Calculated properties

Experiment gives Sr3V2O8 (R-3m) a volume of 14.10 Å³/atom (diffraction).
Q: What does r2SCAN+U give for palmierite-type strontium orthovanadate?
A: The volume is 14.1 Å³/atom.

Task: estimate the r²SCAN result for Mg₁₅Pb₈Pm [No. 216].
Answer: density 5.48 g/cm³, energy above competing phases 42 meV/atom and states at Fermi level 0.22 per eV per atom

Task: estimate the r²SCAN result for Ga₄LiNiPt [No. 123].
Answer: volume 14.4 Å³/atom

Q: What does r2SCAN+rVV10 give for rubidium hexafluoroarsenate (RbAsF₆) [No. 225]?
A: The calculated band gap is 6.92 eV.

Q: What does r²SCAN give for EuH₆Pt₂ [No. 123]?
A: The bulk modulus is 105 GPa.

Q: What does HSE give for Br₄F₂Rb₂Ta [No. 12]?
A: The calculated least direct gap is 2.57 eV.

Q: What does GGA-PBE give for rock-salt yttrium phosphide [No. 225]?
A: The bulk modulus is 86 GPa.

Q: What does HSE give for Al₂Ga₂IrRe [No. 22]?
A: The calculated band gap is 1.32 eV.